First-principles data

Hg2NiOF4 in Cmc21
functional: PBE+U
atomic volume: 17 Å^3/atom

columbite magnesium niobate
functional: DFT-PBEsol
atomic volume: 11 Å^3/atom
observed: volume = 11.31 Å³/atom (diffraction)

V3RuCo2Si3 in Imm2, +1.2% biaxial strain in the (001) plane
functional: DFT-PBEsol
atomic volume: 14 Å^3/atom

Zr3N4 (zirconium(IV) nitride) in I-43d, #220
functional: DFT-PBEsol
atomic volume: 15 Å^3/atom

CuI in Fm-3m
functional: GFN1-xTB (tight binding)
atomic volume: 24 Å^3/atom
observed: CuI (F-43m): volume = 27.74 Å³/atom (diffraction)

Bi2Te in P-3m1, #164, +1.5% biaxial strain parallel to (0001)
functional: DFT-PBE
atomic volume: 36 Å^3/atom

rock salt scandium nitride in Fm-3m, #225
functional: optB86b-vdW
atomic volume: 11 Å^3/atom
observed: volume = 10.94 Å³/atom (diffraction)

Sm-type lithium metal
functional: MEAM (force field)
atomic volume: 21 Å^3/atom
observed: volume = 21.06 Å³/atom (20 K, diffraction)